Formula; Space group; System; Functional; Remark; Calculated E_g [eV]; measured
wurtzite cadmium sulphide; -; at 4 gigapascals; DFT-HSE06; -; 2.14; CdS (wurtzite, P63mc) at ambient pressure: band gap = 2.45 eV
TiTaNb₂; P4mm, no. 99; keeping the TiTaW₂ lattice; DFT-r2SCAN; -; 0.00; -
xenotime YPO4; I41/amd; -; DFT-HSE06; -; 7.96; optical gap = 8.55 eV (powder, 7 K, exciton peak in VUV luminescence excitation spectrum)
ordered Ga₀.₅Al₀.₅Sb; P4̄m2, no. 115; -; PBE0; -; 1.63; -
lithium arsenide; P6₃/mmc, no. 194; -; GW (G0W0 from PBE); -; 1.33; -
cesium hexachlorogermanate; Fm3̄m, no. 225; -; DFT (LDA); -; 1.97; -
LaYS₂; P4/mmm, no. 123; -; DFT-PBE; -; 0.00; -
TaWC; P3m1, no. 156; -; DFT-PBE; -; 0.00; -
AlBN2; R3m; -; GW (G0W0 from PBEsol); -; 4.35; -
rocksalt magnesium sulfide; Fm3̄m, no. 225; -; PBE0; -; 4.56; -
rocksalt sodium chloride; -; -; GW (G0W0 from PBE); -; 8.03; band gap = 9.0 eV
Cd₂HgSSe₂; I4̄m2, no. 119; -; HSE06@PBE; -; 0.93; -
GaBPSb; P3m1, no. 156; -; B3PW91; -; 1.73; -
rocksalt calcium sulfide; Fm3̄m, no. 225; at 1 gigapascals; DFT-r2SCAN; -; 2.80; CaS (Fm-3m) at ambient pressure: band gap = 4.5 eV
fluorite-type strontium fluoride; -; at 5 gigapascals; GW (G0W0 from PBE); -; 10.55; -
tetragonal rutile tin dioxide; -; -1.5% equibiaxial strain in (001); GW (G0W0 from PBE); -; 2.62; unstrained SnO2 (P42/mnm): band gap = 3.6 eV (300 K, optical)
ordered In₀.₅Ga₀.₅As; R3m, no. 160; keeping the InGaP₂ lattice; DFT-HSE06; -; 1.10; In0.5Ga0.5As (alloy): band gap = 0.8 eV (polycrystal, 100 K, direct, n = 5e16 to 2.5e18 cm-3, photoconductivity)
2H-silicon; -; +2.4% [112̄0] uniaxial strain, lateral dimensions fixed; DFT-HSE06; -; 0.70; unstrained Si (4-layer polytype, P63/mmc): band gap = 1.2 eV (optical transmission)
HfTaC₂; P3̄m1, no. 164; -; DFT-PBE; -; 0.00; -
ordered Sc₀.₅Al₀.₅N; R3m, no. 160; keeping the GaAlN₂ lattice; RPBE; -; 3.12; -
orthorhombic iron(II) disulfide; -; at 5 gigapascals; GW (G0W0 from LDA); doubtful: the step to a band edge, which was taken from another method's bands, may not hold here; 0.64; -
rocksalt sodium iodide; -; at 0.5 gigapascals; DFT (LDA); -; 3.51; NaI (Fm-3m) at ambient pressure: optical gap = 5.6 eV (lowest absorption peak)
ZnO; F-43m; -; HSE06@PBE; -; 2.44; band gap = 3.27 eV (zinc blende)
ditantalum silicide; I4/mcm, no. 140; at 8 gigapascals; DFT-PBEsol; -; 0.00; Ta2Si (I4/mcm) at ambient pressure: band gap = 0 eV (metallic, no gap)